{"compound": "ordered PtSe1.5Te0.5", "space_group": "P-3m1, #164", "system": "biaxial ε∥ = -1%, (0001) plane", "method": "PBE+D3(BJ)", "density of states within about 0.4 eV of the Fermi level [states/eV per atom]": 0.330, "energy relative to the unstrained cell [meV/atom]": 2.339, "mean in-plane stress, positive in tension [GPa]": -1.807}
{"compound": "CuAu-ordered Ga0.5In0.5Sb", "space_group": "P-4m2, #115", "system": "at 1.5 gigapascals", "method": "DFT-PBEsol", "lowest optical phonon at the zone centre (negative if imaginary) [cm⁻¹]": 37.23}
{"compound": "NaLaHf2Te6", "space_group": "Amm2, #38", "method": "DFT (r2SCAN)", "density of states within about 0.2 eV of the Fermi level [states/eV per atom]": 0.078}
{"compound": "Ba2ZrTiO6", "space_group": "Pmm2", "method": "hybrid DFT (HSE06)", "calculated band gap [eV]": 3.85, "experiment": "Ba2ZrTiO6 (alloy, Pm-3m): band gap = 3.3 eV (diffuse reflectance)"}
{"compound": "GaAlB2N4", "space_group": "P-6m2, #187", "method": "DFT (LDA)", "remark": "doubtful: it includes the strain energy of another functional's geometry", "energy of formation [eV/atom]": -0.43}
{"compound": "TiMoSe4", "space_group": "P-6m2, #187", "system": "shear strain of +2.25% between the [0001] and [11-20] directions", "method": "PBE+D3(BJ)", "remark": "doubtful", "density of states within about 0.2 eV of the Fermi level [states/eV per atom]": 0.230}
{"compound": "CuAlO2", "space_group": "R3m", "method": "PBE+U+D3(BJ)", "calculated band gap [eV]": 0.00}
{"compound": "In2CO", "space_group": "P4/mmm", "method": "MACE-MPA-0 (machine-learned potential)", "elastic constant C44 [GPa]": 76.96, "Poisson's ratio (Hill average)": 0.318, "longitudinal speed of sound in a polycrystal [km/s]": 5.158, "transverse speed of sound in a polycrystal [km/s]": 2.664, "elastic Debye temperature [K]": 371.2}
{"compound": "HfCoIr2Si4", "space_group": "Pm", "system": "-1.5% biaxial strain in the (001) plane", "method": "DFT-PBEsol", "calculated band gap [eV]": 0.00}
{"compound": "Zr2TaNbSi4", "space_group": "P2/m", "method": "DFT (r2SCAN)", "density of states within about 0.2 eV of the Fermi level [states/eV per atom]": 0.558}
{"compound": "rutile germanium dioxide", "system": "uniaxially strained by -1.6% along [100]", "method": "WC", "hole mass (harmonic mean over directions) [m_e]": 2.580, "energy relative to the unstrained cell [meV/atom]": 0.855, "uniaxial stress, positive in tension [GPa]": -1.850}
{"compound": "ZrSe2", "space_group": "P-3m1", "method": "PBE+D3(BJ)", "remark": "doubtful", "elastic constant C44 [GPa]": 15.62, "Poisson's ratio (Hill average)": 0.187}
{"compound": "titanium nitride iodide", "system": "2D slab, ε = +4% along the shortest lattice translation, zero transverse strain", "method": "DFT-PBEsol", "work function [eV]": 5.69}
{"compound": "GaScO3", "space_group": "R3c, #161", "system": "uniaxially strained by -1.6% along [11-20]", "method": "PET-OMAD-S (machine-learned potential)", "volume [Å³/atom]": 10.5}
{"compound": "LiCo2S2O2", "space_group": "Cm, #8", "system": "biaxial ε∥ = +0.8%, (001) plane", "method": "PET-OMat-S (machine-learned potential)", "volume [Å³/atom]": 12.5}
{"compound": "SrCeNiO4", "space_group": "I4mm, #107", "method": "DFT-PBE", "largest spin moment on one atom [μB]": 0.584}
{"compound": "Pt3Hg3Ga2", "space_group": "Pmm2", "method": "PET-OMat-S (machine-learned potential)", "remark": "doubtful: it relaxed to a cell whose proportions differ from the given one's by over 8%", "energy of formation [eV/atom]": -0.05}
{"compound": "NbPI", "space_group": "P-6m2, #187", "method": "DFT-PBE", "density of states within about 0.2 eV of the Fermi level [states/eV per atom]": 0.953}
{"compound": "Ba2PbNb3O9", "space_group": "P4/mmm, #123", "method": "SevenNet-0 (machine-learned potential)", "energy of formation [eV/atom]": -2.53}
{"compound": "TaWNi6", "space_group": "P-6m2, #187", "system": "biaxial ε∥ = -2.4%, (0001) plane", "method": "DFT (r2SCAN)", "volume [Å³/atom]": 11.4}
{"compound": "PbAg2ZrTe4", "space_group": "Cmm2, #35", "system": "in the unit cell of BaAg2ZrTe4", "method": "DFT-PBE", "hole mass (harmonic mean over directions) [m_e]": 0.840}
{"compound": "ordered Ta0.5Nb0.5", "space_group": "Cmmm, #65", "system": "shear strain of +1.5% between the [010] and [001] directions", "method": "DFT-PBE", "density of states within about 0.2 eV of the Fermi level [states/eV per atom]": 1.437, "mean Fermi velocity [10⁵ m/s]": 5.218, "energy relative to the unstrained cell [meV/atom]": 0.672, "shear stress [GPa]": 0.822}
{"compound": "NbZr3O8", "space_group": "R-3m", "method": "SevenNet-0 (machine-learned potential)", "lowest optical phonon at the zone centre (negative if imaginary) [cm⁻¹]": 91.96}
{"compound": "ordered Zr0.125Ti0.875Si", "space_group": "Pmmm, #47", "system": "uniaxially strained by +1% along [100]", "method": "DFT-PBEsol", "density of states within about 0.4 eV of the Fermi level [states/eV per atom]": 0.575, "uniaxial stress, positive in tension [GPa]": 1.207}
{"compound": "Sr2OTe", "space_group": "R-3m", "method": "DFT-PBE", "density [g/cm³]": 4.986, "mean distance to the nearest neighbour [Å]": 2.888, "lattice constant a [Å]": 4.152, "lattice constant c [Å]": 21.34, "mean distance from the Sr site to its 3 nearest neighbours [Å]": 2.777}
{"compound": "TiSnS3Se", "space_group": "P3m1, #156", "method": "PBE+D3(BJ)", "energy of formation [eV/atom]": -0.86}
{"compound": "TiVO4", "space_group": "Cmmm, #65", "method": "DFT (LDA)", "spin polarisation near the Fermi level [%]": 94.65, "largest spin moment on one atom [μB]": 0.872}
{"compound": "Ru2RhAl", "space_group": "P2/m", "system": "at 5 GPa", "method": "DFT-PBEsol", "lattice constant a [Å]": 4.484, "lattice constant b [Å]": 2.701, "lattice constant c [Å]": 4.575, "density [g/cm³]": 10.41, "mean distance to the nearest neighbour [Å]": 2.617, "mean distance from the Al site to its 12 nearest neighbours [Å]": 2.657}
{"compound": "ZrNiGe2Si2", "space_group": "F222, #22", "method": "DFT-PBEsol", "density of states within about 0.2 eV of the Fermi level [states/eV per atom]": 0.575}
{"compound": "Ba2CaZr3O9", "space_group": "P-3m1, #164", "method": "SevenNet-0 (machine-learned potential)", "energy of formation [eV/atom]": -3.21}
{"compound": "Pd6GeSi2", "space_group": "P-6, #174", "system": "at 3 gigapascals", "method": "SevenNet-0 (machine-learned potential)", "volume [Å³/atom]": 14.6}
{"compound": "ZrSi3O8", "space_group": "R3m", "system": "at 0.5 GPa", "method": "DFT-PBE", "change in volume [%]": -0.424}